[r²SCAN] La8Ni2Ru in C2/m: volume per atom = 32.5 Å³/atom
[r²SCAN] LaRhPF in P4/nmm: volume per atom = 16.9 Å³/atom
[r2SCAN+rVV10] In2HfBr5Cl in I4mm: volume per atom = 30.9 Å³/atom
[r2SCAN+rVV10] Rb3Ag2PdCl9 in P-3m1: volume per atom = 25.3 Å³/atom
[r²SCAN] Nb2Ru6B in Fm-3m: volume per atom = 13.7 Å³/atom
[r2SCAN+U+rVV10] CsErVBr6 in P312: volume per atom = 37.7 Å³/atom
[r²SCAN] Lu5Os2O12 in C2/m: volume per atom = 12.5 Å³/atom
[r²SCAN] BaNbF6 in C2/m: volume per atom = 15.2 Å³/atom
[r²SCAN] Ta5V in Cmcm: volume per atom = 17.6 Å³/atom
[r²SCAN] SrIrGa in C2/m: volume per atom = 22.8 Å³/atom
[r²SCAN] Ba4CaTi5O15 in P4/mmm: volume per atom = 12.5 Å³/atom
[r2SCAN+U] K3Zn2CoF9 in P-3m1: volume per atom = 13.3 Å³/atom
[r2SCAN+rVV10] K2Pt(SeO3)2 in C2/m: volume per atom = 17.3 Å³/atom
[r2SCAN+rVV10] Ba4AsH5 in C2/m: volume per atom = 24.7 Å³/atom
[r²SCAN] Li2Mg2TeO6 in C2/m: volume per atom = 10.4 Å³/atom
[r²SCAN] YZr5Zn6 in Immm: volume per atom = 18.9 Å³/atom
[r²SCAN] FePd2 in Immm: volume per atom = 14.2 Å³/atom
[r²SCAN] CaP2 in P21/c: volume per atom = 22.1 Å³/atom
[r²SCAN] SrCa2Pd9 in R-3m: volume per atom = 18.6 Å³/atom
[r2SCAN+rVV10] RbBCl3 in Pnnm: volume per atom = 24.2 Å³/atom
[r²SCAN] CeMg4N4 in C2/m: volume per atom = 13.4 Å³/atom
[r²SCAN] AgGa2Al5 in I4/mmm: volume per atom = 16.3 Å³/atom
[r2SCAN+rVV10] CsMnS3 in P-1: volume per atom = 27.1 Å³/atom
[r²SCAN] Ir2PdZn6 in P-31m: volume per atom = 13.7 Å³/atom
[r2SCAN+rVV10] FePS3 in P-1: volume per atom = 19.2 Å³/atom; vs experiment: FePS3 (C2/m): volume = 19.57 Å³/atom (diffraction)
[r²SCAN] LaRh2Pt in R-3m: volume per atom = 18.4 Å³/atom
[r²SCAN] Zr3NbPd12 in P4/mmm: volume per atom = 15.8 Å³/atom
[r2SCAN+rVV10] RbNaAsH in P3m1: volume per atom = 25.9 Å³/atom
[r²SCAN] ZrTi4S8 in R-3m: volume per atom = 18.9 Å³/atom
[r²SCAN] Ti2Rh5Pt in Pbam: volume per atom = 14.1 Å³/atom
[r2SCAN+rVV10] Rb6SbO5Cl in F-43m: volume per atom = 27.8 Å³/atom
[r²SCAN] La2Ir4Ge3Si in P-4m2: volume per atom = 18.5 Å³/atom